DFT results

According to BEEF-vdW, TlCrSe2 (space group P6_3/mmc) (remark: the magnetic order is undecided) has a magnetization M of 0.8 μB per atom.
According to r2SCAN+rVV10, YAg2BiSe4 (space group C2/m) has a calculated bandgap energy of 0.9 eV.
According to r2SCAN+U, PrCrO4 (space group I4_1/amd) has a density of 4.85 g/cm^3 and an energy above the lowest-energy combination of other phases of 0 meV/atom.
According to the Hubbard-I limit (on PBEsol, with multiplets scaled to measurement), SmAcAl (space group Pnma) has an unoccupied 4f level position (E_F = 0) of 0.50 eV and a Hubbard-I lanthanide valency of 3.
According to r2SCANh, LiInO2 (space group I4_1/amd) has an atomic volume of 11 Å3/atom.
According to r2SCAN+U, RbCrF4 (space group P4/mmm) has a density of 3.77 g/cm^3 and an energy above the lowest-energy combination of other phases of 17 meV/atom.
At the HSE06 hybrid DFT level, SrTh4O9 (space group I-4) shows a calculated minimum direct band gap of 4.95 eV.
According to r2SCAN+rVV10, Ba2MgBiN (space group P4/mmm) has a formation energy of -0.8 eV atom⁻¹.
According to GGA-PBE, IrTeBr (space group F-43m) has a density of 7.65 g/cm^3, an energy above the lowest-energy combination of other phases of 41 meV/atom and an energy of cohesion of 3.94 eV atom⁻¹.
According to r2SCAN meta-GGA, K3Ag4O8 (space group Cmmm) has a magnetization M of 0.1 μB per atom.
According to GGA-PBE, In4Hf3O12 (space group R3) has a density of 8.25 g/cm^3, an energy above the lowest-energy combination of other phases of 48 meV/atom and an energy of cohesion of 5.88 eV atom⁻¹.
According to GGA-PBE, KBaBi (space group F-43m) has a density of 4.30 g/cm^3, an energy above the lowest-energy combination of other phases of 3 meV/atom and an energy of cohesion of 2.46 eV atom⁻¹.
According to r2SCAN+rVV10, Rb2PtBr5 (space group P4/mmm) has a density of 4.61 g/cm^3, an energy above the lowest-energy combination of other phases of 43 meV/atom and an energy of cohesion of 3.11 eV atom⁻¹.
According to r2SCAN meta-GGA, alpha-PbO2-type GeO2 has a formation energy of -1.8 eV atom⁻¹. Experimentally, GeO2 (phase not stated) has a formation enthalpy of -128.6 kcal/mol (298 K).
According to GGA-PBE, Ag2SeS4 (space group Fmm2) has an atomic volume of 32 Å3/atom.
According to GGA-PBE, CaLaScO4 (space group Cmc2_1) has a density of 4.74 g/cm^3, an energy above the lowest-energy combination of other phases of 80 meV/atom and an energy of cohesion of 6.52 eV atom⁻¹.
At the r2SCAN+U+rVV10 level, monoclinic V2O3 shows a formation energy of -2.5 eV atom⁻¹. In experiments on V2O3 (R-3c), the formation enthalpy is -290 kcal/mol, or -2.52 eV/atom (298 K).
At the r2SCAN meta-GGA level, NaBF4 (space group I-42m) shows an atomic volume of 12 Å3/atom. When NaBF4 (Cmcm) is measured, the volume is 12.11 Å³/atom (diffraction).
According to r2SCAN+U, Li2V2O5(SO4) (space group Cc) (spin-restricted) has an atomic volume of 13 Å3/atom.
According to HSE06 hybrid DFT, LiLuSi2N4 (space group I-4) has a calculated bandgap energy of 5.6 eV.
At the r2SCAN meta-GGA level, Sc3Ti5Nb8 (space group Pm-3m) shows a density of 6.26 g/cm^3, an energy above the lowest-energy combination of other phases of 207 meV/atom, an energy of cohesion of 5.23 eV atom⁻¹ and a DOS at E_F of 1.48 per eV per atom.
At the r2SCAN+rVV10 level, HgZnPo2 (space group P3_221) (spin-restricted) shows a density of 9.28 g/cm^3 and an energy of cohesion of 1.93 eV atom⁻¹.
According to r2SCAN+U, CeNiF6 (space group R-3) has a density of 4.32 g/cm^3 and an energy above the lowest-energy combination of other phases of 42 meV/atom.
According to r2SCAN meta-GGA, IrZn (space group Pm-3m) has a magnetization M of 0.0 μB per atom.
At the GGA-PBE level, antiperovskite Mn3PdN shows a density of 7.87 g/cm^3, an energy above the lowest-energy combination of other phases of -16 meV/atom, an energy of cohesion of 4.44 eV atom⁻¹ and a DOS at E_F of 0.68 per eV per atom.
At the r2SCAN meta-GGA level, Al3CrV2O12 (space group C2/m) (remark: the magnetic order is undecided) shows a maximum local moment m_max of 0.77 μ_B, a saturation magnetization of 0.06 T and a min(E_non-FM) − E_FM of 0.0 meV per magnetic atom.
At the r2SCAN+rVV10 level, Ca5Sn3 (space group P6_3/mcm) shows a magnetization M of 0.0 μB per atom.
At the r2SCAN meta-GGA level, PbHfO3 (space group Pnma) shows a calculated bandgap energy of 2.6 eV. As measured, PbHfO3 (perovskite, Pbam) has a band gap of 3.4 eV (optical measurement).
According to r2SCAN+rVV10, TiMoP2 (space group P-6m2) has a density of 5.82 g/cm^3, an energy of cohesion of 5.47 eV atom⁻¹ and a DOS at E_F of 0.15 per eV per atom.
At the GGA-PBE level, Sr2ScPaO6 (space group P2_1/c) shows a density of 6.13 g/cm^3 and an energy of cohesion of 6.67 eV atom⁻¹.
According to r2SCAN+U, CoFeCl5 (space group C2/m) has a formation energy of -1.0 eV atom⁻¹.
At the r2SCAN meta-GGA level, GdRe3B2 (space group P6/mmm) shows a density of 14.70 g/cm^3, an energy of cohesion of 6.68 eV atom⁻¹ and a DOS at E_F of 0.65 per eV per atom.